[DFT-PBE] Nb₃Ti in Fm3̄m: V/N = 17.9 Å³/atom
[DFT-r2SCAN] TaThLaO₆ in C2: V/N = 14.2 Å³/atom
[r2SCAN+U+rVV10] dicalcium ferrite in C2: V/N = 13.3 Å³/atom [experimental value: Ca2Fe2O5 (Pnma): volume = 12.38 Å³/atom (diffraction)]
[DFT-r2SCAN] HfThBa₂O₆ in R3̄: V/N = 16.4 Å³/atom
[r2SCAN+U] NiK₂XeO₆ in Fm3̄m: V/N = 12.3 Å³/atom
[optB86b-vdW] AuOCl in Pmmn: V/N = 19.5 Å³/atom [experimental value: AuOCl (R-3): volume = 18.98 Å³/atom (diffraction)]
[r2SCAN+rVV10] scandium(III) selenide in C2/m: V/N = 23.8 Å³/atom
[DFT-r2SCAN] Au₂NpSi₂ in I4/mmm: V/N = 18.8 Å³/atom [experimental value: volume = 18.44 Å³/atom (diffraction)]
[DFT-r2SCAN] NaLi3Rh2Bi2 in P-4m2: V/N = 17.3 Å³/atom
[DFT-r2SCAN] AuNbTi₂ in Fm3̄m: V/N = 16.5 Å³/atom
[DFT-r2SCAN] Co2Ni3Zn5 in P4/mmm: V/N = 11.8 Å³/atom
[r2SCAN+rVV10] Cs₃(OH)₃·2H₂O in Amm2: V/N = 13.7 Å³/atom
[r2SCAN+D4] Ge₂SbTe₂ in Cm: V/N = 28.6 Å³/atom
[DFT-PBEsol] Ni₅Sb in C2/m: V/N = 11.7 Å³/atom
[DFT-r2SCAN] Rh₄BaGe₂Sb in P4/mmm: V/N = 19.7 Å³/atom
[DFT-PBE] Na₃SO₄Br in R3m: V/N = 18.4 Å³/atom
[DFT-PBE] NH4Cl in P-43m: V/N = 9.8 Å³/atom
[DFT-r2SCAN] Pt₂La₂Sb in Immm: V/N = 24.6 Å³/atom
[r2SCAN+rVV10] PbI2 in P42/mnm: V/N = 45.6 Å³/atom [experimental value: PbI2 (R-3m): volume = 41.84 Å³/atom (diffraction)]
[DFT-PBEsol] GaTlCs₂F₆ in Fm3̄m: V/N = 19.0 Å³/atom
[DFT-r2SCAN] Li₂CsF₃ in Cmc2₁: V/N = 14.3 Å³/atom
[HSEsol] Al₂AgNaS₄ in I4̄: V/N = 21.5 Å³/atom
[DFT-r2SCAN] Cu₃TlO₂ in P3̄m1: V/N = 16.2 Å³/atom
[DFT-r2SCAN] Ni₆FeMn in P4/mmm: V/N = 11.0 Å³/atom